First-principles data

WSeTe, freestanding sheet, bilayer, one layer rotated by 180°, Te directly above W | PBE+D3(BJ) (remark: doubtful) | electron affinity (EA): 4.4 eV
MgCdZn$_{2}$O$_{4}$ (space group P3m1), SL with (m, n) = (1, 1) | DFT (PBEsol) | theoretical density: 5.343 g/cm³ | ⟨d$_{NN}$⟩: 1.991 Å | unit-cell edge length a: 3.316 Å | lattice parameter c: 10.82 Å | mean bond length at the Cd site for 4-fold coordination: 2.162 Å | mean bond length at the Mg site for 4-fold coordination: 1.988 Å
AlGaPAs (space group R3m), SL with (m, n) = (2, 2) | MACE-MPA-0 (machine-learned potential) | atomic volume: 22 Å³/atom
SbTe$_{4}$ (space group P4/mcc) | DFT (PBE) | theoretical density: 6.200 g/cm³ | ⟨d$_{NN}$⟩: 2.932 Å | unit-cell edge length a: 6.475 Å | lattice parameter c: 8.077 Å | mean bond length at the Sb site for 8-fold coordination: 3.241 Å
CsKSn2I6 (space group P4/mmm), 1 + 1 superlattice | PET-OMat-S+D3(BJ) (machine-learned potential) | formation enthalpy: -1.2 eV atom⁻¹
Ti$_{2}$Ta$_{2}$CN (space group Cmm2), SL with (m, n) = (2, 2) | DFT (PBE) | mean bond length at the C site for 6-fold coordination: 2.137 Å
Na2TaNbO6 (space group R3) | SevenNet-l3i5 (machine-learned potential) | formation enthalpy: -2.5 eV atom⁻¹
PtNiZn$_{2}$ (space group Pmmm) | r2SCAN meta-GGA | DOS within ~0.4 eV of E$_{F}$: 0.275 states/eV per atom
VPO$_{3}$, freestanding sheet, bilayer, 180° twist, O on top of O | r2SCAN+rVV10 (remark: doubtful) | highest spin moment of any atom: 2.309 μ_B
Cu$_{2}$InSb (space group Pmn2$_{1}$) | DFT (PBE) | atomic volume: 19 Å³/atom
WMoS$_{2}$Te$_{2}$ (space group P3m1) | PBE+D3(BJ) | m$_{h}$* (harmonic average over directions): 0.858 m_0
antiperovskite CdCNi3 (space group Pm-3m) | LAK (remark: doubtful) | DOS within ~0.4 eV of E$_{F}$: 0.636 states/eV per atom
NiPtAg2Cu4 (space group P4/mmm), 1 + 1 superlattice | EAM (force field) | atomic volume: 14 Å³/atom
WS$_{2}$, freestanding sheet, parallel bilayer, S-on-S stacking | DFT (PBE) | calculated band-gap energy: 1.7 eV
GaSb, freestanding sheet, bilayer, one layer rotated by 180°, Sb directly above Ga | r2SCAN+D3(BJ) | work function φ: 4.4 eV
NaAgTe (space group P4/nmm) | DFT (PBE) | m$_{h}$* (harmonic average over directions): 0.176 m_0 | largest normal-mode wavenumber at the simulation cell's Brillouin-zone center: 136.2 1/cm
MoWGe$_{2}$Si$_{2}$ (space group P4mm), SL with (m, n) = (2, 2) | TPSS (remark: doubtful: it includes the strain energy of another functional's geometry) | formation enthalpy: -0.3 eV atom⁻¹
TiSiC2 (space group P63mc) | DFT (PBEsol) | formation enthalpy: -0.1 eV atom⁻¹
ordered Mo$_{0.5}$W$_{0.5}$O$_{3}$ (space group Pmm2), SL with (m, n) = (3, 3) | DFT-LDA | calculated band-gap energy: 0.0 eV
SrEuSi$_{4}$ (space group I-4m2) | r2SCAN meta-GGA | formation enthalpy: -0.5 eV atom⁻¹
AgGaSeS (space group P-4), SL with (m, n) = (2, 2) | HSE06@PBE | calculated band-gap energy: 1.7 eV [lab value: AgGaSeS (alloy, I-42d): band gap 2.33 eV (nanostructure, UV-vis absorption edge extrapolation)]
CuAl$_{2}$S$_{4}$, freestanding sheet, parallel bilayer, S-on-S stacking | PBEsol+D3(BJ) | DOS within ~0.2 eV of E$_{F}$: 0.300 states/eV per atom | interlayer binding energy of the bilayer: 0.693 J m⁻²
KSnSb (space group P6$_{3}$mc) | r2SCAN meta-GGA | formation enthalpy: -0.4 eV atom⁻¹
AgAlSeS (space group P-4), SL with (m, n) = (2, 2) | DFT (PBEsol) | electron effective mass m*: 0.16 m_0
BaSrMnWO6 (space group F-43m), 1 + 1 superlattice | HSEsol | highest spin moment of any atom: 4.502 μ_B
InGaS2, sheet, two layers, parallel, S over a hollow | PBE+D3(BJ) | calculated direct gap E$_{g}$,dir: 1.509 eV
MnFeS$_{2}$O$_{8}$ (space group Amm2), SL with (m, n) = (2, 2) | PBE+U | electron effective mass m*: 8.12 m_0
Mo$_{2}$Co$_{3}$Pt$_{3}$ (space group P-4m2) | DFT (PBE) | atomic volume: 14 Å³/atom
HfZrSeSTe$_{2}$ (space group Pm), SL with (m, n) = (1, 1) | DFT (PBEsol) | DOS within ~0.4 eV of E$_{F}$: 0.241 states/eV per atom
ordered GaAs$_{0.5}$P$_{0.5}$ (space group P-4m2), SL with (m, n) = (3, 3) | r2SCAN meta-GGA | atomic volume: 21 Å³/atom
AlGaNP (space group Pm), 3 + 3 superlattice | DFT-LDA (remark: doubtful: it includes the strain energy of another functional's geometry) | formation enthalpy: -0.6 eV atom⁻¹
YOCl (space group P4/nmm) | TPSS | atomic volume: 17 Å³/atom [lab value: volume 16.75 Å³/atom (diffraction)]